Simulation summary

| formula | symmetry | case | functional | remark | result | expt. |
|---|---|---|---|---|---|---|
| O6 Ru1 Sc1 Sr2 | C2/m, monoclinic | - | HSE06 | - | max. atomic spin moment m$_{s}$ 2.163 μB | O6 Ru1 Sc1 Sr2 (P21/c): ordered moment = 1.97 μB (for Ru, 3 K, neutron powder diffraction) |
| γ-MoC | - | -0.75% biaxial strain in the (0001) plane | r2SCAN | - | unit cell dimension a 2.889 Å; cell length c 2.826 Å; mass density 8.778 g cm⁻³; mean NN distance 2.186 Å; minimum first-shell coordination distance d$_{min}$ of Mo 2.186 Å; maximum distance from Mo to its first-shell neighbors 2.186 Å | unstrained MoC (γ, hP2, P-6m2): a = 2.91 Å; unstrained MoC (γ, hexagonal, P-6m2): density = 8.65 g/cm³ |
| C3H20N4O10 | Fmm2 | - | r2SCAN+D3(BJ) | doubtful | hole effective mass (harmonic mean over directions) 5.785 m₀ | - |
| tetragonal V$_{4}$Co$_{5}$Sb$_{5}$ | I$\bar{4}$, #82 | - | PET-OMat-S (machine-learned potential) | - | bulk modulus K 123 GPa | - |
| tetragonal TaMo$_{8}$ | I4/mmm, #139 | +1.5% biaxial strain in the (100) plane, other dimensions held | optPBE-vdW | - | density of electronic states g(E) within roughly 0.2 eV on either side of the Fermi level 0.592 states/eV per atom; strain energy per atom 12.27 meV atom⁻¹; average in-plane stress (tensile positive) 8.208 GPa | - |
| tetragonal CaLaZn | I4mm, #107 | +1.6% uniaxial strain along [100], other dimensions held | r2SCAN | - | mean NN distance 3.187 Å; minimum first-shell coordination distance d$_{min}$ of Zn 3.186 Å; maximum distance from Zn to its first-shell neighbors 3.188 Å | - |
| orthorhombic GaSCl | Amm2, #38 | +0.75% biaxial strain in the (001) plane | SCAN+rVV10 | - | volume 25.6 A^3/atom | - |
| LuFeSi | P4/nmm | - | HSE06 | - | volume 16.6 A^3/atom | - |